Computed values

formula, symmetry, system, method, result, experiment
AlGa2As2Sb, Imm2, +1.5% [100] uniaxial strain, DFT-r2SCAN, unit-cell edge length a 4.189 Å; lattice constant b 4.130 Å; lattice constant c 17.37 Å; density ρ 4.842 g cm⁻³; mean nearest-neighbour distance 2.511 Å; minimum first-shell distance around Sb 2.618 Å, -
Sn5Si3, P3m1, -0.75% biaxial strain in the (0001) plane, DFT-PBEsol, unit-cell edge length a 4.265 Å; lattice constant c 14.34 Å; density ρ 4.983 g cm⁻³; mean nearest-neighbour distance 2.579 Å; minimum first-shell distance around Sn 2.600 Å; longest Sn–neighbour distance in the first coordination sphere 2.821 Å, -
TaNb3V2N6, P3m1, +1.5% biaxial strain in the (0001) plane, DFT-r2SCAN, unit-cell edge length a 2.935 Å; lattice constant c 16.72 Å; density ρ 8.595 g cm⁻³; mean nearest-neighbour distance 2.184 Å; minimum first-shell distance around Ta 2.217 Å; longest Ta–neighbour distance in the first coordination sphere 2.220 Å, -
W4TaSi7, Amm2, at 4 GPa, DFT-r2SCAN, unit-cell edge length a 9.108 Å; lattice constant b 4.574 Å; lattice constant c 7.997 Å; density ρ 11.09 g cm⁻³; mean nearest-neighbour distance 2.597 Å; avg. NN distance at the Ta site (10 neighbors) 2.673 Å, -
Ni3Pd2RuSi3, Amm2, "(001) biaxial strain, ε = +3%", DFT-PBEsol, unit-cell edge length a 3.724 Å; lattice constant b 10.31 Å; lattice constant c 5.859 Å; density ρ 8.475 g cm⁻³; mean nearest-neighbour distance 2.321 Å; minimum first-shell distance around Si 2.244 Å, -
Ni2GeSi, Pmm2, -, DFT-PBEsol, unit-cell edge length a 3.161 Å; lattice constant b 3.213 Å; lattice constant c 4.754 Å; density ρ 7.502 g cm⁻³; mean nearest-neighbour distance 2.342 Å, -
spinel CdLu2Se4, -, -, DFT-PBEsol, unit-cell edge length a 11.45 Å; density ρ 6.888 g cm⁻³; mean nearest-neighbour distance 2.674 Å; minimum first-shell distance around Lu 2.776 Å; longest Lu–neighbour distance in the first coordination sphere 2.776 Å, "a = 11.5 Å (spinel), density = 6.7 g/cm³ (spinel)"
AgNa4Cl5, Immm, -0.5% [010] uniaxial strain, DFT-PBE, unit-cell edge length a 4.027 Å; lattice constant b 5.635 Å; lattice constant c 20.00 Å; density ρ 2.759 g cm⁻³; mean nearest-neighbour distance 2.818 Å; minimum first-shell distance around Na 2.818 Å, -
L12 Fe3Ga, Pm-3m, -, DFT-PBE, unit-cell edge length a 3.656 Å; density ρ 8.062 g cm⁻³; mean nearest-neighbour distance 2.585 Å, a = 3.701 Å (diffraction)
ordered GaP0.4As0.4Sb0.2, Cm, "(001) biaxial strain, ε = +1%", DFT-PBEsol, unit-cell edge length a 13.39 Å; lattice constant b 4.042 Å; lattice constant c 9.793 Å; density ρ 4.944 g cm⁻³; mean nearest-neighbour distance 2.412 Å; minimum first-shell distance around P 2.357 Å, -
TaMoS2Se2, P3m1, -, PBE+D3(BJ), unit-cell edge length a 3.290 Å; lattice constant c 12.35 Å; density ρ 7.157 g cm⁻³; mean nearest-neighbour distance 2.476 Å; minimum first-shell distance around Se 2.539 Å; longest Se–neighbour distance in the first coordination sphere 2.583 Å, -
SnPbI4, R-3m, "(0001) biaxial strain, ε = +1.5%", rev-vdW-DF2, unit-cell edge length a 4.594 Å; lattice constant c 41.66 Å; density ρ 5.452 g cm⁻³; mean nearest-neighbour distance 3.236 Å; minimum first-shell distance around Sn 3.219 Å; longest Sn–neighbour distance in the first coordination sphere 3.219 Å, -
zinc-blende BP, F-43m, -, DFT-PBE, unit-cell edge length a 4.547 Å; density ρ 2.953 g cm⁻³; mean nearest-neighbour distance 1.969 Å, "a = 4.538 Å (zinc blende, single crystal, 100 K, single-crystal XRD), density = 2.97 g/cm³ (cubic, theoretical density)"
Al8NiCo2Fe, P4/mmm, at a pressure of 4 GPa, DFT-PBEsol, unit-cell edge length a 5.568 Å; lattice constant c 5.556 Å; density ρ 4.321 g cm⁻³; mean nearest-neighbour distance 2.406 Å, -
NiCoW4, R-3m, -, DFT-PBEsol, unit-cell edge length a 4.213 Å; lattice constant c 18.11 Å; density ρ 15.27 g cm⁻³; mean nearest-neighbour distance 2.392 Å; minimum first-shell distance around W 2.380 Å; longest W–neighbour distance in the first coordination sphere 3.006 Å, -
NiAs-type manganese(II) selenide, P6_3/mmc, -1% [1-100] uniaxial strain, DFT-PBE, unit-cell edge length a 3.762 Å; lattice constant c 6.187 Å; density ρ 5.827 g cm⁻³; mean nearest-neighbour distance 2.663 Å; minimum first-shell distance around Se 2.663 Å; longest Se–neighbour distance in the first coordination sphere 2.677 Å, "unstrained MnSe (NiAs type, P63/mmc): a = 3.87, c = 6.3 Å (powder, 4.2 K, neutron diffraction); unstrained MnSe (cubic, Fm-3m): density = 5.59 g/cm³ (288 K)"
Mg3Cd4HgSe8, Pm, -, DFT (LDA), unit-cell edge length a 7.285 Å; lattice constant b 4.229 Å; lattice constant c 13.74 Å; density ρ 5.314 g cm⁻³; mean nearest-neighbour distance 2.565 Å; β (conventional cell) 90.02 deg, -
ordered In0.5Ga0.5P, Cm, at a pressure of 1 GPa, DFT-PBEsol, unit-cell edge length a 6.885 Å; lattice constant b 11.96 Å; lattice constant c 6.872 Å; density ρ 4.590 g cm⁻³; mean nearest-neighbour distance 2.389 Å; minimum first-shell distance around Ga 2.326 Å, -
cubic BaTiO3, Pm-3m, -, DFT-PBEsol, unit-cell edge length a 3.982 Å; density ρ 6.133 g cm⁻³; mean nearest-neighbour distance 2.156 Å; minimum first-shell distance around Ba 2.816 Å; longest Ba–neighbour distance in the first coordination sphere 2.816 Å, "a = 4.012 Å (cubic perovskite, phase stable above 393 K), density = 6.02 g/cm³ (cubic)"
PtPdTe4, P2/m, +2% biaxial strain in the (001) plane, DFT-PBEsol, unit-cell edge length a 5.214 Å; lattice constant b 4.123 Å; lattice constant c 6.895 Å; density ρ 9.096 g cm⁻³; mean nearest-neighbour distance 2.693 Å; minimum first-shell distance around Pt 2.676 Å, -
ordered MoS1.25Se0.75, P3m1, -, PBE+D3(BJ), unit-cell edge length a 3.195 Å; lattice constant c 24.64 Å; density ρ 5.952 g cm⁻³; mean nearest-neighbour distance 2.433 Å; minimum first-shell distance around Se 2.520 Å; longest Se–neighbour distance in the first coordination sphere 2.521 Å, -
TiMoTe4, P-6m2, +3% biaxial strain in the (0001) plane, rev-vdW-DF2, unit-cell edge length a 3.746 Å; lattice constant c 13.55 Å; density ρ 6.596 g cm⁻³; mean nearest-neighbour distance 2.786 Å; minimum first-shell distance around Mo 2.779 Å; longest Mo–neighbour distance in the first coordination sphere 2.779 Å, -
Sn2CO6, C222, -, DFT-PBEsol, unit-cell edge length a 5.392 Å; lattice constant b 9.055 Å; lattice constant c 6.042 Å; density ρ 3.889 g cm⁻³; mean nearest-neighbour distance 1.630 Å, -
NbTiO4, I-4m2, -, DFT-PBE, unit-cell edge length a 3.924 Å; lattice constant c 9.799 Å; density ρ 4.507 g cm⁻³; mean nearest-neighbour distance 2.006 Å; minimum first-shell distance around Nb 2.004 Å; longest Nb–neighbour distance in the first coordination sphere 2.026 Å, -